## Cs2K2Cd4AsP3 (space group Cm), at 0.5 GPa
DFT-PBEsol results
minimum optical phonon frequency ω_min at the Γ point (imaginary modes negative): 39.70 cm-1

## ordered AlP0.75As0.25 (space group I-42m)
DFT-PBEsol results
reciprocal of the direction-averaged inverse hole effective mass: 0.318 m_0
shear modulus (VRH average): 44.08 GPa
aggregate Young's modulus Y (VRH): 112.4 GPa
elastic stiffness c11: 122.7 GPa
elastic stiffness c12: 63.28 GPa

## PtCo2Al (space group I-4m2)
DFT-PBEsol results
E_f: -0.4 eV atom⁻¹

## ordered Cd0.5Zn0.5S0.25Te0.75 (space group P3m1)
AM05 results
remark: doubtful: the gap is so narrow that the bands may be inverted
electron band mass: 0.09 m_0

## Ag2TiInO4 (space group C2/m), keeping the Ag2CrInO4 lattice
hybrid DFT (HSE06) results
remark: doubtful
calculated band gap: 0.5 eV

## SrSnN2 (space group I-42d), on the lattice of CaSnN2
DFT-PBEsol results
minimum optical phonon frequency ω_min at the Γ point (imaginary modes negative): 129.9 cm-1

## GaSCl (space group P2_1/m), keeping the AlSCl lattice
PET-OMat-S+D3(BJ) (machine-learned potential) results
remark: without LO-TO splitting
highest optical phonon frequency at Γ: 429 cm-1

## ordered EuSe0.5Te0.5 (space group Pmmn)
DFT-PBEsol results
minimum optical phonon frequency ω_min at the Γ point (imaginary modes negative): 50.85 cm-1

## ZrAuGa2 (space group P4/mmm)
DFT (r2SCAN) results
cell volume per atom: 17 Å^3/atom

## Al2CO (space group P-4m2), (001) in-plane biaxial strain of +2%, no out-of-plane cell relaxation
RS-DDH results
calculated smallest direct gap: 2.663 eV

## zircon (ZrSiO4), +3% equibiaxial strain in (110)
DFT (r2SCAN) results
cell volume per atom: 11 Å^3/atom
lab value: unstrained ZrSiO4 (I41/amd): volume 10.90 Å³/atom (diffraction)

## CaAl2S4 (space group I422)
DFT (r2SCAN) results
ρ_calc: 2.396 g/cm³
average nearest-neighbor distance: 2.371 Å
unit-cell parameter a: 7.240 Å
c-axis lattice parameter: 5.879 Å
mean distance between the calcium site and the 8 closest atoms: 3.072 Å

## Ga6SbAs5 (space group Cm)
DFT (r2SCAN) results
E_f: -0.3 eV atom⁻¹

## Ca2PtAu3 (space group R-3m), keeping the Ca2PtNi3 lattice
DFT (r2SCAN) results
electron-phonon resistivity at 300 K: 15 uOhm cm

## SrGeSeO6 (space group P312), on the lattice of SrGeTeO6
DFT (r2SCAN) results
average nearest-neighbor distance: 1.932 Å
mean distance between the selenium site and the 6 closest atoms: 1.838 Å

## Ti2CuAl5 (space group Cmmm)
EAM (force field) results
remark: without LO-TO splitting
highest optical phonon frequency at Γ: 301 cm-1

## TiPdTe4 (space group P-3m1), keeping the PtPdTe4 lattice
PBEsol+SOC results
remark: doubtful: the average over energy may be far from the value at the Fermi level itself, and can even change the other way
near-Fermi-level density of states (DOS, window half-width ≈ 0.2 eV): 0.624 states/eV per atom

## L11 PdAg
MACE-MPA-0 (machine-learned potential) results
cell volume per atom: 16 Å^3/atom

## PdPtBr6 (space group R-3)
PET-MAD-S 1.6 (machine-learned potential) results
bulk modulus: 38 GPa

## YSc2AlN4 (space group R-3m)
M06-SX results
calculated band gap: 1.4 eV

## ScZrCo2 (space group Cmmm)
PBEsol+DMFT results
highest long-lived on-site d-electron moment in the paramagnetic (PM) phase: 0.404 Bohr magnetons
maximum instantaneous local moment of a d shell: 1.479 Bohr magnetons
mass enhancement m*/m: 1.696

## CaMg2N2 (space group P-3m1)
GLLB-SC results
calculated band gap: 4.2 eV
lab value: band gap 3.2 eV (trigonal P-3m1, powder, 300 K, diffuse reflectance)

## BeCdSn2Bi4 (space group I-4)
r2SCAN+rVV10+SOC results
E_f: 0.2 eV atom⁻¹

## CuSnF6 (space group P-1), -4.5% uniaxial strain along [010]
DFT-PBEsol results
minimum optical phonon frequency ω_min at the Γ point (imaginary modes negative): 103.6 cm-1

## Fe7Mn (space group Im-3m)
DFT-PBEsol results
near-Fermi-level density of states (DOS, window half-width ≈ 0.2 eV): 1.105 states/eV per atom
degree of spin polarisation around E_F: 48.84 %
shear modulus (VRH average): 105.7 GPa
aggregate Young's modulus Y (VRH): 276.5 GPa
elastic stiffness c11: 324.6 GPa
elastic stiffness c12: 196.9 GPa

## ZrInSn2 (space group P4/mmm)
PET-OMAD-S (machine-learned potential) results
elastic stiffness c11: 83.07 GPa
elastic stiffness c12: 88.03 GPa
elastic stiffness c13: 64.43 GPa
elastic stiffness c33: 119.2 GPa
elastic stiffness c44: 40.83 GPa

## ordered Nb2Te0.75S0.25 (space group I4mm)
HSE12s results
remark: doubtful: it includes the strain energy of another functional's geometry
Nb2Te–Nb2S mixing energy (P4/nmm endmembers as reference): 3.444 meV per atom

## In2NAs (space group P-4m2)
SCAN results
near-Fermi-level density of states (DOS, window half-width ≈ 0.2 eV): 0.139 states/eV per atom

## Fe4GaAlSn2 (space group Pmmm)
DFT-PBEsol results
remark: without LO-TO splitting
highest optical phonon frequency at Γ: 314 cm-1

## SrRu2GeAs (space group I4mm)
DFT (LDA) results
near-Fermi-level density of states (DOS, window half-width ≈ 0.2 eV): 0.490 states/eV per atom

## MoCo8 (space group I4/mmm)
DFT-PBEsol results
elastic stiffness c13: 204.0 GPa
elastic stiffness c33: 350.1 GPa
elastic stiffness c44: 175.6 GPa
maximum spin magnetic moment on a single atom: 1.296 Bohr magnetons
Poisson's ratio from the Hill-averaged bulk and shear moduli: 0.289
longitudinal sound speed in the polycrystalline material: 6.506 km s⁻¹

## In5Ga2P5As2 (space group R3m)
DD-RSH-CAM results
calculated smallest direct gap: 0.890 eV